{"compound": "CoNiSbI", "space_group": "P3m1, No. 156", "method": "GGA-PBEsol", "electronic density of states near the Fermi level (within about 0.2 eV) [states/eV per atom]": 0.768}
{"compound": "AuNiSn", "system": "(001) surface slab, approx. thickness 12 Å, In instead of the outermost Sn", "method": "LDA", "remark": "doubtful", "electronic density of states near the Fermi level (within about 0.2 eV) [states/eV per atom]": 0.673}
{"compound": "t-zirconia", "method": "GGA-PBE", "average volume per atom [Å³/atom]": 12, "expt.": "volume = 11.13 Å³/atom (diffraction)"}
{"compound": "A15 Nb3Sn", "space_group": "Pm-3n", "system": "Zr substituting for Nb, 16.7% Zr", "method": "WC", "remark": "doubtful: the average over energy may be far from the value at the Fermi level itself, and can even change the other way", "electronic density of states near the Fermi level (within about 0.4 eV) [states/eV per atom]": 1.244}